Computed values

r2SCAN+U run on MnBO₃ (R3̄, rhombohedral) finished: computed minimum direct band gap = 0.98 eV
hybrid DFT (HSE06) run on strontium indium tantalum oxide (Sr₂InTaO₆) (P2₁/c, monoclinic) finished: computed minimum direct band gap = 6.01 eV; vs measured: band gap = 3.84 eV (powder, diffuse reflectance)
hybrid DFT (HSE06) run on BiCdO₂I (I4mm, tetragonal) finished: computed minimum direct band gap = 2.83 eV; vs measured: BiCdO2I (alloy, I4/mmm): band gap = 2.52 eV (nanostructure, optical absorption edge)
PBE0 run on Ba2Mg(CO3)2(C2O4) (P-1) finished: computed minimum direct band gap = 5.75 eV, calculated density = 3.82 g cm⁻³
hybrid DFT (HSE06) run on TlTeOF₅ (Cm, monoclinic) finished: computed minimum direct band gap = 4.06 eV
r2SCAN+U+rVV10 run on Tl₃Fe₃O₂Cl₈ (Fmm2, orthorhombic) finished: computed minimum direct band gap = 2.58 eV
DFT (r2SCAN) run on lutetium aluminum fluoride (LuAlF₆) (P3̄1c, trigonal) finished: computed minimum direct band gap = 7.99 eV
hybrid DFT (HSE06) run on BaWSiN₄ (I4̄, tetragonal) finished: computed minimum direct band gap = 3.63 eV, calculated density = 5.36 g cm⁻³
hybrid DFT (HSE06) run on LiSbO₃ (Pnna, orthorhombic) finished: computed minimum direct band gap = 4.28 eV
DFT (r2SCAN) run on Mg₃SiO₄F₂ (Pnma, orthorhombic) finished: computed minimum direct band gap = 6.12 eV
hybrid DFT (HSE06) run on Sr(PF₆)₂ (P4̄m2, tetragonal) finished: computed minimum direct band gap = 10.23 eV
HSEsol run on Ra2SnBr3Cl3 (Pnma) finished: computed minimum direct band gap = 4.51 eV, calculated density = 5.43 g cm⁻³, ΔE vs. competing phases = 19 meV atom⁻¹
rev-vdW-DF2 run on Sb₂TeSe₂ (R3m, rhombohedral) finished: computed minimum direct band gap = 0.30 eV
DFT-PBE run on LaSc(BO3)2 (R-3) finished: computed minimum direct band gap = 4.58 eV
hybrid DFT (HSE06) run on cesium hydride (CsH) (P6/mmm, hexagonal) finished: computed minimum direct band gap = 1.77 eV; vs measured: CsH (Fm-3m): band gap = 4.4 eV (at zero pressure)
hybrid DFT (HSE06) run on Cs3CdI5 (I4/mcm) finished: computed minimum direct band gap = 3.93 eV